With DFT (PBEsol), we obtain for CK4SeZn (space group R3m) (remark: doubtful: it includes the strain energy of another functional's geometry) a formation energy from the elements of -0.01 eV per atom.

With MACE-MPA-0 (machine-learned potential), we obtain for STe3Zn4 (space group P-43m) a mixing energy relative to ZnTe and ZnS in the F-43m structure of 38.25 meV/atom.

Calculations on Si6TaW2 (space group Fmmm) with DFT (PBE) yield a lattice constant a of 4.596 Å, a lattice parameter b of 7.967 Å and a unit cell dimension c of 13.78 Å.

Calculations on GePb4Sn (space group P4/mmm) with DFT (PBEsol) yield a calculated E_g of 0.00 eV.

With DFT (PBE), we obtain for a (110)-oriented surface of half-Heusler AsCdLi (11.2 Å film) an E_vac − E_VBM of 4.23 eV.

With HSE06@PBE, we obtain for the (010) surface of cotunnite-type CaH2 (space group Pnma) (3.5 Å film) a calculated E_g of 4.86 eV.

Calculations on a substitutional Se impurity at the S site in AuCu3OS (space group R3m) (1 in 4) with DFT (PBE) yield a substitution energy E_sub of 0.46 eV.

With DFT (r2SCAN), we obtain for a (100)-oriented surface of MnP (space group Pnma) (10.3 Å film) a total magnetic moment per atom of 1.11 μ_B/atom.

With DFT (LDA), we obtain for a substitutional Cd impurity at the Ag site (site 2 of 2) in Ag3Cu3Sn2 (space group Pmm2) (under -0.75% of biaxial strain in the (100) plane (on the ordered crystal's own axes), 1 in 12) a DOS near E_F (about ±0.4 eV) of 0.259 states/eV per atom.

With DFT (r2SCAN), we obtain for a (101)-oriented surface of AuTl2 (space group I4/mcm) (11.1 Å film) (remark: doubtful: it includes the strain energy of another functional's geometry) a surface energy of 0.34 J m⁻².

With DFT (PBEsol), we obtain for a (110)-oriented surface of In2N5Sc3 (space group I4/mmm) (9.1 Å film) a surface energy of 1.09 J m⁻².

Measurements on KHF2 (I4/mcm) find a volume of 13.68 Å³/atom (diffraction). Calculations on α-KHF2 (space group I4/mcm) with PET-MAD-S 1.6 (machine-learned potential) yield an average volume per atom of 13.3 Å³/atom.